Relaxed structures from a DFT study of interstitial Ta in LaAlO3 (R-3c)

They can include metastable forms and reference structures, such as a clean host or a free molecule. Learned potentials proposed many of the starting structures, and made any amorphous part.

A periodic cell (Al16La16O48Ta, charge +3), relaxed in HSE06 with forces of up to 0.17 eV/Å left:
81
Lattice="-5.3688 3.0997 8.7405 -5.3688 -3.0997 -8.7405 0 -6.1993 8.7405" pbc="T T T"
La -5.386 -3.148 -5.513
O -4.209 -2.239 -3.54
O -5.462 -4.663 -3.264
O -6.893 -2.415 -3.137
Al -5.387 -3.084 -2.386
O -3.689 -3.775 -1.432
La -2.34 -1.335 -1.36
O -5.157 -1.46 -1.22
La -5.336 -6.13 -1.088
La -8.056 -1.562 -1.085
O -6.21 -3.706 -0.782
Ta -4.29 -2.682 0.077
O -4.181 -4.863 0.876
O -2.517 -2.97 0.911
O -5.276 -7.606 0.986
O -6.812 -0.848 0.982
O -1.426 -0.563 1.046
O -8.297 -3.139 1.132
O -4.123 -0.964 1.077
O -9.523 -0.777 1.18
O -6.955 -5.575 1.282
La -6.106 -3.469 1.728
Al -8.167 -1.47 2.207
Al -2.653 -1.517 2.197
Al -5.425 -6.307 2.264
O -3.853 -6.833 3.048
O -1.276 -2.276 3.153
O -8.066 0.066 3.199
La -2.701 -4.652 3.272
O -3.979 -2.494 3.278
La -5.396 0.019 3.322
O -2.798 -0.043 3.283
O -6.572 -7.2 3.371
O -9.367 -2.308 3.386
O -6.739 -2.154 3.428
O -5.438 -4.8 3.472
La -8.259 -4.722 3.471
Al -0.043 -3.082 4.367
Al -2.696 1.513 4.376
Al -5.342 -3.1 4.505
O -1.461 -3.826 5.316
O -8.023 -6.179 5.426
O -2.715 -6.182 5.415
La -8.008 -1.559 5.4
La -2.712 -1.589 5.404
O -4.16 0.892 5.366
La -5.363 -6.195 5.469
O -9.492 -3.924 5.545
O -6.791 -3.782 5.49
O -5.255 -1.542 5.465
O -6.797 0.656 5.484
O -4.101 -3.91 5.591
Al -2.643 -4.584 6.544
Al -5.287 -0.038 6.549
Al -8.042 -4.663 6.596
O -1.173 -5.344 7.497
O -3.759 -0.692 7.493
O -6.582 -5.413 7.574
La -5.353 -3.168 7.624
O -2.528 -3.008 7.611
O -9.248 -5.543 7.708
O -8.085 -3.162 7.729
O -6.447 -0.961 7.737
O -5.329 1.514 7.675
O -3.868 -5.366 7.789
Al -5.362 -6.157 8.734
Al -10.691 -6.134 8.733
Al -7.88 -1.645 8.691
Al -2.814 -1.617 8.76
O -4.235 -2.337 9.653
La -8.028 -4.719 9.817
La -2.699 -4.654 9.844
La -5.371 0.009 9.832
O -5.39 -4.735 9.895
O -6.878 -2.422 9.983
Al -5.398 -3.128 10.918
O -3.901 -3.793 11.92
O -5.339 -1.543 11.999
O -6.566 -3.933 12.138
Al -8.072 -4.629 13.023
La -5.331 -3.079 14.171

A periodic cell (Al16La16O48Ta, charge -1, net moment 2 μB), relaxed in HSE06 with forces of up to 0.20 eV/Å left:
81
Lattice="-5.3688 3.0997 8.7405 -5.3688 -3.0997 -8.7405 0 -6.1993 8.7405" pbc="T T T"
La -5.418 -3.104 -5.428
O -5.172 -4.587 -3.335
O -6.79 -2.39 -3.334
O -4.108 -2.259 -3.298
Al -5.384 -3.029 -2.175
O -5.467 -1.444 -1.196
La -8.074 -1.561 -1.109
La -2.725 -1.526 -1.094
O -3.998 -3.724 -1.033
O -6.718 -3.635 -0.904
La -4.989 -6.455 -0.732
Al -2.663 -4.601 0.027
Al -0.038 -0.062 0.027
O -4.101 -0.918 1.017
O -6.781 -5.541 1.094
La -5.407 -3.123 1.094
O -9.484 -0.94 1.063
O -6.791 -0.74 1.055
O -1.421 -0.735 1.069
O -5.275 -7.84 1.248
O -4.029 -5.327 1.189
O -8.024 -3.156 1.217
O -2.574 -3.128 1.152
Al -2.714 -1.547 2.12
Al -8.103 -1.558 2.19
Al -5.404 -6.181 2.261
O -2.842 0.111 3.135
O -5.544 -4.601 3.229
O -4.088 -2.402 3.194
La -5.468 0.038 3.246
O -8.199 0.07 3.203
O -6.697 -6.994 3.313
La -8.098 -4.625 3.271
La -2.714 -4.609 3.289
O -9.379 -2.363 3.304
O -6.724 -2.176 3.319
O -1.338 -2.188 3.288
O -4.018 -6.811 3.364
Al -8.08 -7.666 4.354
Al -2.734 -7.732 4.397
Al -5.456 -3.128 4.354
La -3.132 -1.277 5.116
O -1.402 -4.092 5.284
O -9.442 -4.008 5.424
O -4.12 -4.004 5.414
O -6.79 -3.862 5.409
O -6.823 0.646 5.436
O -4.168 0.92 5.44
O -7.956 -6.228 5.526
La -5.39 -6.2 5.474
La -8.082 -1.555 5.475
O -2.651 -6.285 5.577
O -5.457 -1.601 5.553
Al -8.026 -4.67 6.531
Al -2.735 -4.7 6.556
Ta -1.379 -2.311 6.557
Al -5.462 0.042 6.591
La -5.404 -3.074 7.645
O -8.029 -3.029 7.57
O -5.53 1.599 7.596
O -9.317 -5.551 7.682
O -4.012 -5.469 7.679
O -6.665 -5.275 7.686
O -1.329 -5.338 7.715
O -2.948 -3.14 7.714
O -6.697 -0.768 7.713
O -4.045 -0.621 7.697
Al -5.385 -6.196 8.724
Al -2.741 -1.512 8.794
La -2.696 -4.624 9.805
O -6.763 -2.454 9.802
O -4.109 -2.266 9.817
La -5.387 -0.002 9.849
La -8.022 -4.67 9.878
O -5.288 -4.698 9.919
Al -5.385 -3.071 10.932
O -5.463 -1.473 11.904
O -6.696 -3.889 12.067
O -4.004 -3.69 12.058
Al -5.378 -0.017 13.068
La -5.416 -3.068 14.234

A periodic cell (Al16La16O48Ta, charge -1), relaxed in HSE06 with forces of up to 0.11 eV/Å left:
81
Lattice="-5.3688 3.0997 8.7405 -5.3688 -3.0997 -8.7405 0 -6.1993 8.7405" pbc="T T T"
La -5.426 -3.099 -5.432
O -5.187 -4.586 -3.345
O -6.776 -2.381 -3.332
O -4.097 -2.251 -3.296
Al -5.361 -2.998 -2.185
O -5.487 -1.455 -1.182
La -8.082 -1.556 -1.105
La -2.711 -1.535 -1.087
O -4.003 -3.724 -1.04
O -6.721 -3.7 -0.946
La -5.032 -6.427 -0.772
Al -2.668 -4.608 0.023
Al -0.039 -0.055 0.023
O -4.1 -0.921 1.018
O -6.79 -5.535 1.107
La -5.401 -3.116 1.097
O -9.481 -0.938 1.054
O -1.419 -0.753 1.057
O -6.791 -0.736 1.057
O -4.035 -5.333 1.179
O -8.002 -3.147 1.206
O -2.586 -3.136 1.156
O -5.298 -7.845 1.252
Al -2.714 -1.547 2.126
Al -8.098 -1.55 2.187
Al -5.405 -6.181 2.255
O -2.82 0.116 3.129
O -5.533 -4.594 3.226
O -4.083 -2.396 3.203
O -8.208 0.07 3.203
O -6.699 -6.976 3.325
La -8.082 -4.632 3.281
La -2.72 -4.615 3.285
O -9.371 -2.365 3.294
O -6.721 -2.17 3.322
O -1.329 -2.194 3.275
La -5.451 0.037 3.251
O -4.019 -6.808 3.363
Al -8.08 -7.674 4.358
Al -2.728 -7.732 4.39
Al -5.451 -3.121 4.358
La -3.09 -1.3 5.151
O -1.398 -4.029 5.326
O -9.439 -4.005 5.412
O -4.116 -4.005 5.421
O -6.788 -3.875 5.402
O -6.816 0.646 5.431
O -4.159 0.906 5.44
O -7.964 -6.232 5.535
La -5.407 -6.193 5.468
La -8.078 -1.556 5.477
O -2.632 -6.274 5.563
O -5.468 -1.61 5.565
Al -8.033 -4.665 6.535
Al -2.758 -4.732 6.566
Ta -1.372 -2.315 6.563
Al -5.455 0.036 6.587
La -5.409 -3.074 7.644
O -8.019 -3.02 7.557
O -5.523 1.602 7.587
O -9.327 -5.535 7.683
O -4.021 -5.478 7.677
O -6.671 -5.275 7.69
O -1.343 -5.348 7.713
O -2.931 -3.143 7.726
O -6.699 -0.754 7.72
O -4.048 -0.625 7.709
Al -5.39 -6.196 8.732
Al -2.764 -1.511 8.829
La -2.691 -4.629 9.812
O -6.766 -2.458 9.8
O -4.116 -2.263 9.827
La -5.404 0.005 9.84
La -8.036 -4.665 9.871
O -5.28 -4.698 9.918
Al -5.39 -3.078 10.934
O -5.485 -1.481 11.915
O -6.696 -3.893 12.064
O -4.006 -3.69 12.067
Al -5.354 -0.018 13.034
La -5.407 -3.074 14.229

A periodic cell (Al16La16O48Ta, net moment 3 μB), relaxed in HSE06 with forces of up to 0.15 eV/Å left:
81
Lattice="-5.3688 3.0997 8.7405 -5.3688 -3.0997 -8.7405 0 -6.1993 8.7405" pbc="T T T"
La -5.377 -3.112 -5.457
Al -8.034 -1.571 -4.378
O -5.314 -4.593 -3.367
O -4.095 -2.185 -3.309
O -6.808 -2.403 -3.224
Al -5.403 -3.119 -2.237
La -2.22 -1.258 -1.482
O -3.947 -4.014 -1.272
O -5.584 -1.491 -1.165
La -5.353 -6.166 -1.075
O -6.648 -4.023 -1.072
La -8.047 -1.568 -1.089
Ta -4.027 -2.326 -0.002
O -5.288 -7.7 1.019
O -8.138 -3.048 1.03
O -4.129 -5.326 1.101
O -6.815 -0.644 1.093
O -1.406 -0.629 1.067
O -6.875 -5.546 1.197
O -2.47 -3.161 1.161
O -9.499 -0.798 1.194
O -4.107 -0.638 1.268
La -5.835 -3.394 1.478
Al -5.367 -6.279 2.208
Al -8.122 -1.506 2.207
Al -2.652 -1.533 2.233
O -3.933 -6.928 3.191
La -2.704 -4.635 3.24
O -1.246 -2.25 3.22
O -6.609 -7.162 3.293
La -8.141 -4.683 3.343
O -9.337 -2.464 3.301
O -3.959 -2.467 3.305
O -6.711 -2.222 3.338
O -8.175 -0.033 3.321
La -5.371 -0.021 3.281
O -5.477 -4.753 3.428
O -2.74 -0.059 3.363
Al -0.02 -3.081 4.374
Al -5.365 -3.097 4.452
O -2.577 -6.099 5.309
O -7.973 -6.146 5.388
O -1.446 -3.689 5.443
O -5.248 -1.52 5.415
O -6.712 0.669 5.399
O -4.086 0.911 5.436
La -5.35 -6.217 5.496
O -9.491 -3.933 5.539
O -4.121 -3.923 5.546
O -6.804 -3.717 5.491
La -8.052 -1.532 5.456
La -2.678 -1.54 5.452
Al -2.688 -4.573 6.528
Al -5.301 -0.047 6.53
Al -8.039 -4.643 6.577
O -1.18 -5.305 7.539
O -3.924 -0.755 7.543
O -3.926 -5.525 7.636
O -6.616 -5.335 7.58
O -6.608 -0.909 7.644
O -9.266 -5.568 7.673
O -8.115 -3.177 7.737
O -2.767 -3.152 7.718
La -5.373 -3.107 7.651
O -5.285 1.495 7.707
Al -5.4 -6.135 8.733
Al -8.023 -1.618 8.744
Al -2.751 -1.588 8.709
Al -10.672 -6.164 8.768
O -5.308 -4.575 9.74
La -2.701 -4.685 9.812
La -8.051 -4.645 9.826
O -4.157 -2.185 9.804
La -5.376 0.015 9.826
O -6.807 -2.417 9.897
Al -5.384 -3.109 10.901
O -3.932 -3.819 11.938
O -6.62 -4.036 11.986
O -5.451 -1.606 12.09
Al -8.059 -4.655 13.025
La -5.283 -3.069 14.134

A periodic cell (Al16La16O48Ta, charge +2, net moment 3 μB), relaxed in HSE06 with forces of up to 0.12 eV/Å left:
81
Lattice="-5.3688 3.0997 8.7405 -5.3688 -3.0997 -8.7405 0 -6.1993 8.7405" pbc="T T T"
Al -5.365 -3.096 -8.732
La -5.341 -3.237 -5.522
O -6.703 -2.531 -3.376
O -5.175 -4.708 -3.216
O -3.959 -2.365 -3.203
Al -5.365 -3.188 -2.129
La -5.363 -6.202 -1.056
O -6.719 -3.984 -1.138
La -8.042 -1.551 -1.066
O -5.538 -1.564 -1.099
La -2.68 -1.578 -1.06
O -4.047 -3.779 -0.964
Al -7.986 -4.626 0.057
Al -2.747 -4.629 0.053
Al -5.363 -0.086 0.13
O -6.712 -5.556 1.038
O -9.395 -0.902 1.048
O -5.178 -7.767 1.098
O -7.829 -3.111 1.146
La -5.355 -3.121 1.12
O -4.027 -0.916 1.051
O -4.047 -5.327 1.175
O -2.528 -3.102 1.151
O -6.7 -0.7 1.202
O -1.331 -0.698 1.192
Al -5.365 -6.211 2.137
Al -8.022 -1.568 2.213
Al -2.706 -1.559 2.219
O -6.715 -7.145 3.178
O -9.396 -2.43 3.239
O -4.027 -2.428 3.231
O -3.958 -6.937 3.277
La -8.041 -4.662 3.323
O -5.537 -4.674 3.29
La -2.678 -4.673 3.288
O -8.2 -0.025 3.281
La -5.371 -0.006 3.312
O -2.897 -0.016 3.286
O -6.701 -2.211 3.382
O -1.332 -2.226 3.384
Al -5.365 -3.041 4.302
Al -10.731 -3.13 4.424
Al -7.98 1.502 4.379
Al -2.741 1.499 4.375
La -5.394 -6.765 5.11
O -9.405 -4.018 5.41
O -3.939 -3.95 5.352
O -6.68 0.652 5.396
O -7.864 -6.242 5.496
O -2.51 -6.233 5.502
O -6.789 -3.753 5.485
O -5.189 -1.563 5.531
La -2.686 -1.576 5.499
La -8.048 -1.549 5.493
O -1.321 -3.786 5.572
O -4.008 0.857 5.57
Al -8.172 -4.669 6.582
Ta -5.364 -4.663 6.587
Al -2.555 -4.657 6.59
Al -5.362 0.06 6.561
O -9.406 -5.54 7.6
O -6.769 -0.762 7.635
O -5.553 1.582 7.647
O -3.938 -5.574 7.687
O -8.217 -3.093 7.671
O -2.863 -3.084 7.677
O -6.788 -5.376 7.82
O -1.322 -5.308 7.762
O -4.024 -0.596 7.808
La -5.333 -2.558 8.063
La -8.05 -4.653 9.885
O -5.19 -4.652 9.882
La -2.687 -4.665 9.85
O -6.769 -2.389 9.896
O -4.012 -2.181 9.995
La -5.386 0.108 9.952
Al -5.362 -3.116 11.035
O -6.68 -4 11.998
O -4.015 -3.77 12.134
O -5.55 -1.56 12.075
La -5.364 -3.124 14.228

A periodic cell (Al16La16O48Ta, charge +5), relaxed in DD-RSH-CAM with forces of up to 0.18 eV/Å left:
81
Lattice="-5.3688 3.0997 8.7405 -5.3688 -3.0997 -8.7405 0 -6.1993 8.7405" pbc="T T T"
Al -5.376 -3.126 -8.663
La -5.364 -3.133 -5.396
O -5.2 -4.614 -3.26
O -6.695 -2.376 -3.265
O -4.002 -2.188 -3.097
Al -5.423 -3.085 -2.112
O -6.72 -3.99 -1.126
La -5.497 -6.167 -0.985
La -8.054 -1.71 -1.016
O -5.544 -1.583 -0.983
O -4.023 -3.787 -0.947
La -2.648 -1.462 -0.915
Al -8.047 -4.654 0.006
Al -5.349 -0.032 0.072
Al -2.688 -4.638 0.165
O -5.197 -7.707 1.031
O -7.947 -3.07 1.043
O -6.702 -5.493 1.085
La -5.365 -3.117 1.141
O -2.534 -3.069 1.139
O -9.378 -0.77 1.111
O -4.02 -0.831 1.135
O -1.342 -0.674 1.24
O -6.714 -0.643 1.202
O -4.025 -5.304 1.255
Al -8.047 -1.488 2.124
Al -5.307 -6.249 2.216
Al -2.682 -1.587 2.27
La -8.018 -5.227 3.004
O -6.731 -7.184 3.175
O -4.045 -2.483 3.243
O -9.332 -2.439 3.235
O -4.025 -7 3.34
La -2.681 -4.647 3.319
O -6.773 -2.348 3.304
La -5.36 -0.023 3.333
O -5.521 -4.763 3.426
O -1.32 -2.307 3.36
O -8.145 -0.054 3.424
O -2.829 -0.124 3.423
Al -8.057 -2.995 4.255
Al -2.683 -7.729 4.406
Al -5.294 -3.108 4.41
Al -0.077 -3.11 4.409
Al -2.677 1.416 4.427
O -9.274 -3.819 5.265
O -7.871 -6.171 5.38
O -2.602 -6.129 5.413
O -6.839 -3.569 5.431
O -5.268 -1.465 5.422
La -5.23 -6.279 5.489
O -4.079 -3.901 5.545
La -2.689 -1.576 5.507
O -1.295 -3.798 5.609
O -6.706 0.834 5.573
O -4.009 0.915 5.616
La -8.071 -1.044 5.904
Ta -8.049 -4.686 6.633
Al -2.683 -4.66 6.599
Al -5.304 0.026 6.625
O -9.454 -5.538 7.537
O -4.002 -5.566 7.641
O -1.349 -5.444 7.717
O -6.632 -5.345 7.664
O -2.763 -3.161 7.742
O -8.227 -3.102 7.747
O -6.673 -0.863 7.713
O -4.006 -0.785 7.688
La -5.236 -3.04 7.766
O -5.445 1.488 7.804
La -2.705 -4.802 9.808
O -5.267 -4.633 9.803
O -6.743 -2.408 9.873
O -4.051 -2.283 9.879
La -5.376 -0.023 9.879
La -8.053 -4.656 10.033
Al -5.424 -3.147 10.951
O -6.699 -4.014 12.019
O -4.032 -3.95 12.05
O -5.479 -1.625 12.107
La -5.497 -3.182 14.188

A periodic cell (Al16La16O48Ta, charge +4, net moment 1 μB), relaxed in DD-RSH-CAM with forces of up to 0.14 eV/Å left:
81
Lattice="-5.3688 3.0997 8.7405 -5.3688 -3.0997 -8.7405 0 -6.1993 8.7405" pbc="T T T"
Al -5.373 -3.126 -8.667
La -5.347 -3.149 -5.383
O -5.185 -4.623 -3.269
O -6.694 -2.399 -3.288
O -4.03 -2.135 -3.101
Al -5.438 -3.086 -2.116
O -6.732 -4.007 -1.155
La -5.482 -6.157 -0.996
La -8.059 -1.686 -1.032
O -5.573 -1.585 -0.986
O -4.08 -3.791 -0.88
La -2.649 -1.461 -0.914
Al -8.047 -4.656 -0.002
Al -5.349 -0.034 0.072
Al -2.685 -4.652 0.186
O -5.221 -7.707 1.021
O -7.946 -3.056 0.994
O -6.696 -5.468 1.089
La -5.365 -3.116 1.143
O -9.366 -0.756 1.116
O -4.008 -0.842 1.111
O -2.536 -3.088 1.167
O -1.334 -0.687 1.239
O -6.696 -0.649 1.228
O -4.013 -5.334 1.262
Al -8.044 -1.52 2.122
Al -5.313 -6.259 2.214
Al -2.685 -1.585 2.269
La -8.001 -5.133 3.034
O -6.731 -7.168 3.173
O -9.361 -2.518 3.171
O -4.059 -2.464 3.247
O -4.024 -7.029 3.323
La -2.698 -4.641 3.319
O -6.777 -2.442 3.259
La -5.373 -0.027 3.343
O -5.475 -4.782 3.42
O -1.337 -2.295 3.378
O -8.139 -0.082 3.435
O -2.844 -0.102 3.395
Al -2.678 -7.717 4.393
Al -5.318 -3.115 4.401
Al -0.077 -3.122 4.399
Al -8.101 -2.846 4.354
Al -2.673 1.432 4.412
O -9.303 -3.915 5.242
O -7.854 -6.204 5.403
O -2.601 -6.108 5.384
O -6.805 -3.664 5.427
O -5.301 -1.463 5.419
La -5.244 -6.261 5.486
O -4.065 -3.876 5.54
La -2.695 -1.575 5.487
O -6.648 0.898 5.546
O -1.294 -3.787 5.623
O -3.989 0.896 5.609
La -8.05 -0.916 5.998
Ta -8.046 -4.68 6.617
Al -2.684 -4.658 6.598
Al -5.28 0.033 6.626
O -9.46 -5.535 7.541
O -4.015 -5.576 7.617
O -1.361 -5.467 7.71
O -6.655 -5.352 7.706
O -8.23 -3.095 7.737
O -3.987 -0.802 7.659
O -2.768 -3.179 7.764
La -5.249 -3.04 7.76
O -6.602 -0.872 7.795
O -5.414 1.486 7.808
La -2.694 -4.786 9.828
O -5.229 -4.637 9.808
O -6.746 -2.444 9.87
O -4.05 -2.257 9.891
La -5.38 -0.025 9.876
La -8.056 -4.666 10.009
Al -5.416 -3.148 10.955
O -6.705 -4.033 11.992
O -4.031 -3.908 12.069
O -5.543 -1.631 12.099
La -5.482 -3.158 14.187

A periodic cell (Al16La16O48Ta, charge +3), relaxed in DD-RSH-CAM with forces of up to 0.11 eV/Å left:
81
Lattice="-5.3688 3.0997 8.7405 -5.3688 -3.0997 -8.7405 0 -6.1993 8.7405" pbc="T T T"
La -5.355 -3.15 -5.46
O -4.187 -2.123 -3.433
O -5.34 -4.599 -3.327
O -6.857 -2.382 -3.137
Al -5.4 -3.09 -2.319
O -3.782 -3.729 -1.404
La -2.297 -1.313 -1.414
La -5.365 -6.158 -1.104
La -8.088 -1.571 -1.087
O -5.299 -1.61 -1.048
O -6.53 -3.974 -0.948
Ta -4.138 -2.645 0.171
O -4.091 -4.708 0.875
O -2.366 -2.9 0.931
O -5.197 -7.558 0.959
O -8.246 -3.066 1.046
O -4.034 -0.88 1.061
O -6.773 -0.753 1.104
O -9.476 -0.737 1.167
O -1.368 -0.488 1.155
O -6.912 -5.598 1.252
La -6.107 -3.478 1.676
Al -8.162 -1.467 2.216
Al -2.597 -1.473 2.241
Al -5.472 -6.347 2.298
O -3.883 -6.815 3.073
O -4.015 -2.526 3.163
O -1.293 -2.27 3.226
O -6.614 -7.26 3.323
La -2.695 -4.62 3.255
O -9.393 -2.381 3.3
O -8.157 0.019 3.288
La -5.386 -0.004 3.31
La -8.27 -4.726 3.435
O -6.773 -2.212 3.426
O -2.848 -0.073 3.367
O -5.522 -4.816 3.465
Al -2.704 -7.714 4.275
Al -0.032 -3.074 4.376
Al -2.697 1.512 4.388
Al -5.35 -3.097 4.484
O -7.973 -6.143 5.381
O -2.588 -6.134 5.351
O -1.406 -3.737 5.437
La -8.025 -1.567 5.416
O -5.201 -1.505 5.376
La -5.374 -6.188 5.496
O -9.453 -3.911 5.508
O -4.063 -3.903 5.508
La -2.681 -1.563 5.454
O -6.763 0.671 5.458
O -4.125 0.946 5.451
O -6.742 -3.737 5.572
Al -2.657 -4.597 6.519
Al -5.298 -0.053 6.531
Al -8.043 -4.662 6.592
O -3.871 -0.744 7.51
O -9.294 -5.583 7.631
O -6.63 -5.452 7.602
O -3.939 -5.494 7.636
O -1.21 -5.35 7.553
La -5.305 -3.168 7.632
O -6.527 -1.012 7.629
O -2.706 -3.131 7.677
O -5.36 1.48 7.73
O -8.17 -3.191 7.758
Al -5.377 -6.174 8.736
Al -7.86 -1.681 8.666
Al -2.77 -1.606 8.691
Al -10.683 -6.121 8.762
O -4.184 -2.256 9.742
La -8.023 -4.723 9.832
O -5.298 -4.679 9.802
La -2.717 -4.653 9.817
La -5.321 0 9.832
O -6.841 -2.418 9.938
Al -5.395 -3.132 10.908
O -3.933 -3.812 11.944
O -6.6 -4.021 12.025
O -5.416 -1.584 12.059
La -5.316 -3.068 14.155

A periodic cell (Al16La16O48Ta, charge +2, net moment 1 μB), relaxed in DD-RSH-CAM:
81
Lattice="-5.3688 3.0997 8.7405 -5.3688 -3.0997 -8.7405 0 -6.1993 8.7405" pbc="T T T"
La -5.342 -3.24 -5.532
Al -5.37 -6.232 -4.314
O -6.73 -2.551 -3.359
O -5.193 -4.723 -3.198
O -3.937 -2.405 -3.205
Al -5.363 -3.198 -2.118
La -5.363 -6.197 -1.059
O -6.708 -3.972 -1.119
La -8.036 -1.555 -1.07
O -5.524 -1.557 -1.105
La -2.683 -1.579 -1.067
O -4.053 -3.777 -0.958
Al -7.97 -4.624 0.058
Al -2.765 -4.624 0.054
Al -5.34 -0.089 0.136
O -6.705 -5.553 1.028
O -5.186 -7.773 1.105
La -5.359 -3.128 1.125
O -9.413 -0.911 1.062
O -4.042 -0.932 1.074
O -4.059 -5.336 1.153
O -7.836 -3.112 1.151
O -2.546 -3.111 1.169
O -6.722 -0.691 1.155
O -1.341 -0.706 1.174
Al -5.367 -6.202 2.12
Al -8.019 -1.565 2.206
Al -2.708 -1.562 2.226
O -6.742 -7.129 3.156
O -3.929 -6.923 3.251
La -8.035 -4.674 3.325
O -5.531 -4.659 3.263
La -2.671 -4.674 3.287
O -9.386 -2.422 3.258
O -4.005 -2.436 3.277
O -8.182 -0.016 3.263
La -5.37 0 3.308
O -2.891 -0.015 3.281
O -6.686 -2.195 3.359
O -1.314 -2.216 3.369
Al -5.388 -3.038 4.296
Al -7.963 1.497 4.378
Al -2.758 1.497 4.373
La -5.387 -6.848 5.054
O -9.434 -4.026 5.425
O -4.004 -4.014 5.392
O -6.674 0.65 5.39
O -7.888 -6.251 5.506
O -2.513 -6.249 5.518
O -6.802 -3.767 5.463
O -1.364 -3.792 5.54
O -5.203 -1.57 5.538
La -2.691 -1.573 5.502
La -8.043 -1.547 5.498
O -4.019 0.844 5.551
Al -5.364 0.072 6.55
Al -8.18 -4.655 6.565
Ta -5.364 -4.663 6.586
Al -2.547 -4.671 6.608
O -9.363 -5.534 7.633
O -6.791 -0.721 7.637
O -5.533 1.597 7.63
O -3.926 -5.559 7.709
O -1.293 -5.3 7.748
O -8.214 -3.077 7.654
O -2.84 -3.075 7.667
O -6.723 -5.312 7.781
O -3.997 -0.576 7.791
La -5.34 -2.477 8.119
Al -10.727 -6.194 8.746
La -2.691 -4.652 9.847
La -8.056 -4.653 9.886
O -5.196 -4.667 9.91
O -6.798 -2.404 9.921
O -3.985 -2.197 10.016
La -5.386 0.112 9.963
Al -5.361 -3.124 11.053
O -6.668 -3.991 12.02
O -4.023 -3.774 12.144
O -5.541 -1.554 12.068
La -5.365 -3.129 14.233

A periodic cell (Al16La16O48Ta, charge +1, net moment 2 μB), relaxed in DD-RSH-CAM:
81
Lattice="-5.3688 3.0997 8.7405 -5.3688 -3.0997 -8.7405 0 -6.1993 8.7405" pbc="T T T"
La -5.36 -3.106 -5.468
Al -8.036 -1.57 -4.377
O -5.301 -4.598 -3.363
O -4.095 -2.188 -3.307
O -6.802 -2.382 -3.222
Al -5.429 -3.134 -2.282
La -2.2 -1.246 -1.499
O -3.957 -3.946 -1.228
La -5.366 -6.177 -1.075
O -6.658 -4.024 -1.09
La -8.06 -1.564 -1.089
O -5.532 -1.536 -1.119
Ta -4.027 -2.326 -0.002
O -5.282 -7.7 1.021
O -8.135 -3.044 1.024
O -4.115 -5.325 1.107
O -2.522 -3.117 1.115
O -6.803 -0.64 1.097
O -1.396 -0.628 1.086
O -6.865 -5.547 1.184
O -9.484 -0.787 1.185
O -4.098 -0.707 1.224
La -5.854 -3.408 1.497
Al -5.365 -6.283 2.209
Al -8.123 -1.503 2.207
Al -2.625 -1.518 2.278
O -3.944 -6.939 3.196
O -1.253 -2.271 3.218
O -6.618 -7.163 3.283
La -8.155 -4.689 3.35
La -2.705 -4.64 3.252
O -9.348 -2.456 3.29
O -3.96 -2.465 3.303
O -6.717 -2.229 3.342
O -8.17 -0.034 3.321
La -5.378 -0.018 3.286
O -5.473 -4.755 3.43
O -2.753 -0.054 3.359
Al -0.018 -3.082 4.373
Al -5.363 -3.096 4.458
O -2.582 -6.097 5.307
O -7.978 -6.143 5.382
O -5.253 -1.518 5.415
O -6.706 0.676 5.395
O -4.075 0.903 5.447
La -5.351 -6.211 5.484
O -9.479 -3.927 5.529
O -4.11 -3.913 5.541
O -6.791 -3.72 5.504
O -1.437 -3.689 5.453
La -8.045 -1.534 5.45
La -2.694 -1.548 5.463
Al -2.69 -4.568 6.528
Al -5.3 -0.049 6.53
Al -8.039 -4.643 6.575
O -3.939 -5.528 7.63
O -6.627 -5.36 7.577
O -1.189 -5.305 7.552
La -5.36 -3.101 7.64
O -6.619 -0.914 7.64
O -3.939 -0.766 7.552
O -9.275 -5.561 7.665
O -8.127 -3.17 7.728
O -2.771 -3.151 7.716
O -5.287 1.492 7.713
Al -5.421 -6.094 8.732
Al -8.002 -1.658 8.744
Al -2.755 -1.591 8.706
Al -10.668 -6.161 8.771
O -5.296 -4.583 9.749
La -8.062 -4.653 9.836
La -2.69 -4.674 9.811
O -4.149 -2.191 9.812
La -5.363 0.013 9.826
O -6.796 -2.392 9.9
Al -5.384 -3.109 10.902
O -3.944 -3.825 11.948
O -6.633 -4.031 11.973
O -5.445 -1.609 12.094
Al -8.06 -4.656 13.019
La -5.267 -3.063 14.128
